First-principles data

Q: What does GGA-PBEsol give for rock-salt CaO in Fm-3m (+1% biaxial strain in the (110) plane) (remark: without LO-TO splitting)?
A: The highest zone-center phonon is 273 cm⁻¹.
As measured, unstrained CaO (Fm-3m) has a highest zone-centre phonon of 295 cm⁻¹ (infrared dielectric response).

Q: What does GGA-PBEsol give for CuAu$_{2}$AsSe$_{4}$ in I-42m, no. 121?
A: The bulk modulus is 70 GPa.

Q: What does PET-OMat-S (machine-learned potential) give for CaMg$_{2}$Au$_{3}$ in P4/mmm, no. 123 (remark: without LO-TO splitting)?
A: The highest zone-center phonon is 236 cm⁻¹.

Task: estimate the r2SCAN+rVV10 result for PbSnSeTe in Amm2, no. 38 (+2% equibiaxial strain in (010)).
Answer: lattice constant a 4.566 Å, lattice constant b 4.346 Å, lattice constant c 12.45 Å, density 7.159 g/cm³, mean distance to the nearest neighbour 2.874 Å and shortest distance from Se to its first shell of neighbours 2.687 Å